Computed values

Compound; Space group; System; Theory; Remark; Result; measured
Cl6In2KLa; R3; neutral missing chlorine atom (site 1 of 2), 30-atom cell; HSE06 hybrid DFT; -; "computed maximum gap around the Fermi energy 2.553 eV; computed HOMO-LUMO energy gap ΔE_HL 1.038 eV; total spin moment m_s of the cell 1 μ_B; highest spin magnetic moment among all atomic sites 0.174 μ_B"; -
Fr2Te2Zn; C2/c; neutral missing zinc atom, 30-atom cell; HISS; -; "computed maximum gap around the Fermi energy 1.556 eV; total spin moment m_s of the cell 2 μ_B; highest spin magnetic moment among all atomic sites 0.281 μ_B"; -
AlGa7S3Se5; P3m1; -; HSE06+D3(BJ); -; "computed maximum gap around the Fermi energy 1.968 eV; computed HOMO-LUMO energy gap ΔE_HL 1.968 eV"; -
GeO8Ti3; Cmmm; neutral missing titanium atom (site 2 of 2), 24-atom cell; HSE06 hybrid DFT; -; "computed maximum gap around the Fermi energy 2.160 eV; computed HOMO-LUMO energy gap ΔE_HL 0.000 eV; total spin moment m_s of the cell 4 μ_B; highest spin magnetic moment among all atomic sites 0.915 μ_B"; -
Mg2Se3Te2Zn3; Cm; neutral tellurium on the selenium site (site 3 of 3), 30-atom cell; evGW0@r2SCAN; -; "computed maximum gap around the Fermi energy 2.882 eV; computed HOMO-LUMO energy gap ΔE_HL 2.882 eV"; -
InAl3P4; Pc; neutral In vacancy, 32-atom cell; HSE12; doubtful: the cell, or its vacuum, may be too small for this result; "computed maximum gap around the Fermi energy 1.419 eV; computed HOMO-LUMO energy gap ΔE_HL 1.308 eV; total spin moment m_s of the cell 1 μ_B; highest spin magnetic moment among all atomic sites 0.337 μ_B"; -
NaP2S6Sc; Fdd2; hafnium substituting for scandium, 1 in 4; RS-DDH; -; "computed maximum gap around the Fermi energy 2.694 eV; computed HOMO-LUMO energy gap ΔE_HL 1.550 eV; total spin moment m_s of the cell 1 μ_B; highest spin magnetic moment among all atomic sites 0.401 μ_B"; -
BrH2I3Y2; P3m1; neutral missing iodine atom (site 1 of 3), 32-atom cell; HSE06+D3(BJ); -; "computed maximum gap around the Fermi energy 2.092 eV; computed HOMO-LUMO energy gap ΔE_HL 1.168 eV; total spin moment m_s of the cell 1 μ_B; highest spin magnetic moment among all atomic sites 0.140 μ_B"; -
CaRb2S4Zn2; C2/m; -; evGW0@r2SCAN; -; "computed maximum gap around the Fermi energy 4.202 eV; computed HOMO-LUMO energy gap ΔE_HL 4.202 eV"; -
AgLaSeTe; R-3m; neutral interstitial selenium, 32-atom cell; PBE0-1/3+SOC; -; "computed maximum gap around the Fermi energy 2.804 eV; computed HOMO-LUMO energy gap ΔE_HL 2.804 eV"; -
Cd3Se2Te; Fdd2; neutral missing tellurium atom, 24-atom cell; HISS; -; "computed maximum gap around the Fermi energy 1.869 eV; computed HOMO-LUMO energy gap ΔE_HL 1.869 eV"; -
GeMgP2; I-42d; bismuth substituting for phosphorus, 1 in 20; TPSS; -; "computed maximum gap around the Fermi energy 1.306 eV; computed HOMO-LUMO energy gap ΔE_HL 1.306 eV"; undoped GeMgP2 (sphalerite, F-43m): band gap 2.0 eV
Al9As2GeIn2Sb10; P3m1; middle pair; HSE06 hybrid DFT; -; "computed maximum gap around the Fermi energy 0.271 eV; computed HOMO-LUMO energy gap ΔE_HL 0.000 eV"; -
CsGdTe3Zn; Cmcm; -; r2SCAN0; -; "computed maximum gap around the Fermi energy 2.836 eV; computed HOMO-LUMO energy gap ΔE_HL 2.836 eV; highest spin magnetic moment among all atomic sites 6.847 μ_B"; optical gap 2.13 eV (at an unstated temperature, by optical absorption, on a single crystal)
MgCu2GeTe4; I-42m; As substituting for Te, 5% As; HSE06 hybrid DFT; -; "computed maximum gap around the Fermi energy 0.854 eV; computed HOMO-LUMO energy gap ΔE_HL 0.000 eV"; -
antiferrodistortive O3SrTi; -; -; HSE06 hybrid DFT; -; "computed maximum gap around the Fermi energy 3.378 eV; computed HOMO-LUMO energy gap ΔE_HL 3.378 eV"; band gap 3.2 eV (single crystal, 4.2 K, spectroscopic ellipsometry)